Simulation summary

Compound	Symmetry	System	Functional	Remark	Calculated band gap [eV]	measured
NbPt2Ni	C2/m	-	DFT-LDA	-	0.0	-
Hf6N2O	P-31m	under 5 GPa pressure	HSE06 hybrid DFT	-	0.0	-
Au3Si	Cmmm	-	HSE06 hybrid DFT	-	0.0	-
Ca2SSe	R3m	-	BLYP	-	2.3	-
barium orthostannate (Ba2SnO4)	Pbam	-	HSE06 hybrid DFT	-	3.6	-
AsPO2F6	P-1	at 2 GPa	PBE0-1/3	-	9.0	-
Cd2GeSiAs4	I-4	-	HSE06 hybrid DFT	-	0.9	-
Sc4SiO8	C2/m	-	DFT (PBEsol)	-	3.6	-
Mg3Mn3Se4Te2	P3m1	+3% biaxial strain in the (0001) plane	DFT (PBEsol)	not the ground state; doubtful: the gap is so narrow that the bands may be crossed or inverted	0.1	-
NaLi2AgHfS4	P-42m	-	evGW0@r2SCAN	-	4.5	-
Sc4GaN5	R-3m	-	HSE06 hybrid DFT	-	1.4	-
FrIrF6	R-3	-	r2SCAN meta-GGA	-	0.4	-
fcc calcium	Fm-3m	+1.5% strain applied along the [111] axis	HSE06 hybrid DFT	-	0.0	unstrained Ca (Fm-3m): band gap = 0 eV (a metal, no gap)
Zn5S4Te	P3m1	-2% strain applied along the [1-100] axis	DFT-LDA	-	0.0	-
Ca2MgTe3	Immm	-	DFT (PBEsol)	-	1.6	-
TeSeO6	R-3	1 + 1 superlattice	HSE06 hybrid DFT	-	2.5	-